Simulation summary

Within PBE+D3(BJ), tetragonal BiOBr in P4/nmm is found to have a volume per atom of 21.0 A^3/atom. Experimentally, BiOBr (P4/nmm) has a volume of 20.64 Å³/atom (diffraction).

Within PET-MAD-S 1.6 (machine-learned potential), spinel CdIn₂O₄ in Fd3̄m (+1.6% (001) biaxial strain) is found to have a volume per atom of 14.0 A^3/atom. Measurements on unstrained CdIn2O4 (Fd-3m) find a volume of 13.75 Å³/atom (diffraction).

Within MACE-MPA-0 (machine-learned potential), monoclinic TeSi₃O₈ in C2 is found to have a volume per atom of 16.4 A^3/atom.

orthorhombic Ta₂NbW₃ in Cmmm (-2% (001) biaxial strain) was studied in PBEsol, where its volume per atom equals 16.2 A^3/atom.

tetragonal Mn₃NiAs in P4/mmm was studied in PET-OMat-S (machine-learned potential) (remark: not the ground state), where its volume per atom equals 17.5 A^3/atom.

Within PBEsol, TiW3 in R-3m is found to have a volume per atom of 15.6 A^3/atom.

Within PBE, rock-salt ScS in Fm3̄m is found to have a volume per atom of 17.8 A^3/atom. As measured, ScS (Fm-3m) has a volume of 17.23 Å³/atom (diffraction).

Within PBE, cubic RuW₇ in Im3̄m is found to have a volume per atom of 15.9 A^3/atom.

monoclinic SnSi₄Ge₅ in Cm (+3% uniaxial strain parallel to [001]) was studied in PBE, where its volume per atom equals 23.8 A^3/atom.

monoclinic Co₃Ni₃Sn₄S₄ in Cm was studied in PET-OMat-S (machine-learned potential), where its volume per atom equals 16.2 A^3/atom.

cubic Re₁₂Co₁₂Al₅ in I4̄3m was studied in PBE, where its volume per atom equals 13.5 A^3/atom.

Within r2SCAN+rVV10, trigonal TiTaSe₄ in P3̄m1 is found to have a volume per atom of 22.1 A^3/atom.

Within PBE+D3(BJ), SbGa3P4 in R3m is found to have a volume per atom of 22.5 A^3/atom.

Pd2Ni2SiGe3 in Pm was studied in PBEsol, where its volume per atom equals 14.2 A^3/atom.

Within PBE+D3(BJ), AlBNP in P-6m2 (-1% uniaxial strain along [11-20]) is found to have a volume per atom of 13.9 A^3/atom.

Within PBEsol, trigonal InAl₃N₄ in P3m1 (+2% (0001) biaxial strain) is found to have a volume per atom of 12.0 A^3/atom.

eta-AuSn₄ in Ccce was studied in PBEsol, where its volume per atom equals 24.9 A^3/atom. When AuSn4 (Aea2) is measured, the volume is 24.84 Å³/atom (diffraction).

W2MoO9 in Cmmm was studied in PET-OMat-S (machine-learned potential), where its volume per atom equals 14.2 A^3/atom.

trigonal CoAl in P3m1 was studied in PBEsol, where its volume per atom equals 12.5 A^3/atom.

Within PBEsol, Sn5Ge11 in Pm is found to have a volume per atom of 26.4 A^3/atom.

trigonal GaAlNAs in P3m1 (+3% uniaxial strain parallel to [11̄00]) was studied in rev-vdW-DF2, where its volume per atom equals 17.3 A^3/atom.

Within BLYP, rhombohedral SrTiO₃ in R3m is found to have a volume per atom of 12.8 A^3/atom. When SrTiO3 (Pm-3m) is measured, the volume is 11.91 Å³/atom (diffraction).

Within PET-OMat-S+D3(BJ) (machine-learned potential), cubic RbBr in Pm3̄m (-2% (001) biaxial strain) is found to have a volume per atom of 33.6 A^3/atom. In experiments on unstrained RbBr (Fm-3m), the volume is 40.65 Å³/atom (diffraction).

SnSe in F-43m was studied in PBE, where its volume per atom equals 38.7 A^3/atom. As measured, SnSe (Fm-3m) has a volume of 27.27 Å³/atom (diffraction).